{"compound": "sulvanite Cu3NbSe4", "space_group": "P-43m", "system": "wavelength: 355, thickness: 2000, diameter: 80, bias: 5, gap: HSE06, bands: semilocal, electron mobility: 22, hole mobility: 50", "method": "a photodiode's simulation (drift-diffusion from r2SCAN+rVV10 and HSE06, with an input set by hand)", "remark": "with an input set by hand", "photodiode cut-off frequency [GHz]": 3.02, "QE at 355 nm [%]": 100, "η × f_3dB [GHz]": 3.02, "photodiode saturation current density [A/cm²]": 136.1}
{"compound": "AlCu2InS2Se2", "space_group": "No. 5", "method": "r2SCAN's bands fitted to HSE06's (with spin-orbit coupling)", "HSE06 band gap of the underlying bands, including spin–orbit coupling [eV]": 1.76}
{"compound": "ordered PbTe0.5Se0.5", "space_group": "No. 166", "method": "r²SCAN", "average volume per atom [Å³/atom]": 32.1}
{"compound": "Cu3Se2TaTe2", "space_group": "No. 35", "method": "HSE", "net spin moment [μB per atom]": 0.00}
{"compound": "Ag2BeSnS4", "space_group": "I-4", "method": "r2SCAN+rVV10", "D_calc [g/cm3]": 4.68, "signed distance to the hull of all other phases (positive above) [meV atom⁻¹]": 18, "cohesive energy [eV/atom]": 3.79}
{"compound": "Heusler Rh2MnSn", "space_group": "Fm-3m", "method": "r2SCAN, from the optical spectrum", "ħω_p (Drude) [eV]": 4.86}
{"compound": "N4WZn3", "space_group": "No. 31", "method": "r²SCAN", "effective electron mass m_n* in the direction of lowest mass [m_e]": 0.94, "electron effective mass in the heaviest direction [m_e]": 1.45, "energy separation to the next conduction band at the CBM [eV]": 0.30, "closest approach in energy of the next band to the lowest conduction band in the vicinity of the CBM [eV]": 0.00, "magnitude of the exchange splitting of the conduction band edge [eV]": 0.00, "effective hole mass m_h* along the direction of smallest mass [m_e]": 1.29}
{"compound": "BiGdTe", "space_group": "No. 129", "method": "r²SCAN", "remark": "without scattering by electrons or spins; metallic, and in good metals electrons carry most of the heat; the lattice part leaves out scattering by electrons, so may be too high", "r2SCAN-BTE κ_l ∥ a at 300 K [W/m·K]": 5.48, "lattice contribution to the thermal conductivity along b at 300 K (Boltzmann transport, r2SCAN meta-GGA) [W/m·K]": 5.48, "lattice thermal conductivity κ_L in the c direction at 300 K from the phonon BTE with the r2SCAN functional [W/m·K]": 1.56, "isotopically pure average lattice thermal conductivity at 300 K (r2SCAN, BTE) [W/m·K]": 4.21, "largest principal value of the r2SCAN BTE lattice thermal conductivity tensor at 300 K [W/m·K]": 5.48}
{"compound": "Hg2In5Te2", "space_group": "No. 64", "method": "r2SCAN+rVV10", "average volume per atom [Å³/atom]": 27.9}
{"compound": "trigonal CTi2", "space_group": "No. 166", "method": "r²SCAN", "D_calc [g/cm3]": 4.52, "signed distance to the hull of all other phases (positive above) [meV atom⁻¹]": 20, "cohesive energy [eV/atom]": 6.39, "N(E_F) [per eV per atom]": 0.67}
{"compound": "Sr2V3O9", "space_group": "Cc", "method": "r2SCAN+U, with HSE06's ε∞", "max. Gamma-point phonon frequency (incl. LO/TO splitting) [cm⁻¹]": 978, "maximum refractive index n over all polarization directions": 1.98}
{"compound": "4H-SiC", "space_group": "P63mc", "method": "r²SCAN", "shear elastic modulus [GPa]": 202, "Young's modulus of elasticity [GPa]": 468, "observed": "Young's modulus 440 GPa (mixed 4H and 6H, ceramic, 1 wt% C added, 0.22 wt% O in powder, mainly 6H); SiC (phase not stated): shear modulus 168 GPa (298 K)"}
{"compound": "Ca2LaRh", "space_group": "No. 62", "system": "spin-orbit: if heavy", "method": "anisotropic Eliashberg theory in r2SCAN", "anisotropic Eliashberg T_c (r2SCAN, with any spin-orbit correction) [K]": 0.0}
{"compound": "N2ScTi2(001)", "space_group": "No. 71", "method": "r²SCAN", "surface energy γ [J/m^2]": 2.06}
{"compound": "Cu3MgO14V4", "space_group": "No. 1", "method": "r2SCAN+U", "formation energy [eV/atom]": -2.02}
{"compound": "rhombohedral GeO4Zn2", "method": "HSE", "remark": "without LO-TO splitting", "highest-frequency Γ mode without LO–TO splitting [cm⁻¹]": 807, "observed": "highest zone-centre phonon 802 cm⁻¹ (micro-Raman)"}